* Sr2MoO5 (space group C2/m): PBE ΔEf -2.6 eV/atom
* KVF3 (space group P63/mmc): r2SCAN+U atomic volume 15 Å3/atom; vs experiment: KVF3 (Pm-3m): volume 14.10 Å³/atom (diffraction)
* Fe7As (space group C2/m): r²SCAN mass per unit volume 8.02 g/cm3, ΔE vs. competing phases -1 meV atom⁻¹, crystal binding energy relative to isolated atoms 4.48 eV/atom, DOS at the Fermi level 0.44 per eV per atom
* As2O2S (space group Pmn21): rev-vdW-DF2 net magnetization 0.0 μB per atom
* CsAuO2 (space group Cmcm): DD-r2SCANH with spin-orbit coupling calculated bandgap 4.7 eV
* K2CuBi (space group Cmcm): HSEsol atomic volume 33 Å3/atom
* Li7Au2As3 (space group P3m1), NM calculation: r²SCAN ΔEf -0.6 eV/atom
* MnPdAc2O6 (space group R-3): r2SCAN+U atomic volume 13 Å3/atom
* BaMnRuH6 (space group Fdd2): r²SCAN largest altermagnetic band splitting 0.29 eV, average AM spin splitting 0.064 eV, energy of the lowest non-altermagnetic order relative to the lowest altermagnetic order 1.1 meV per magnetic atom
* Li2RhF6 (space group P42/mnm): PBE atomic volume 11 Å3/atom; vs experiment: volume 10.83 Å³/atom (diffraction)
* ordered LuIBr0.5Cl1.5 (space group C2): HSE06 calculated minimum direct band gap 4.52 eV
* TiFe4P2 (space group P42/mnm): r²SCAN mass per unit volume 6.44 g/cm3, ΔE vs. competing phases 90 meV atom⁻¹, crystal binding energy relative to isolated atoms 4.79 eV/atom, DOS at the Fermi level 0.64 per eV per atom
* Li4ScCoSn2 (space group R3m): r²SCAN net magnetization 0.0 μB per atom
* PaCCl (space group P213): r2SCAN+rVV10 net magnetization 0.0 μB per atom
* TlLa2Cl7 (space group C2/m): HSE06 net magnetization 0.0 μB per atom
* Ca2MnMoO6 (space group P-1): r2SCAN+U mass per unit volume 4.60 g/cm3, ΔE vs. competing phases 19 meV atom⁻¹
* Fe2InCrS6 (space group P-1): r²SCAN atomic volume 20 Å3/atom
* half-Heusler MgCuSb (space group F-43m): the RPA on formation and cohesion (on PBEsol's orbitals) energy of formation from the elements within the RPA -0.36 eV/atom, E_coh (RPA) 2.79 eV/atom
* LaCoGeH2 (space group P-6m2): r2SCAN+rVV10 calculated bandgap 0.0 eV
* LiAuC2 (space group P-6m2): r²SCAN bulk modulus K 56 GPa
* Sr2BiH (space group P4/mmm): HSE06 calculated bandgap 0.3 eV
* Ca3Fe2O5Cl2 (space group Imm2): r2SCAN+U atomic volume 14 Å3/atom
* CsLu6SbS11 (space group Pm): r2SCAN+rVV10 ΔEf -2.0 eV/atom
* Mn2Cl5 (space group C2/m): r2SCAN+rVV10 atomic volume 23 Å3/atom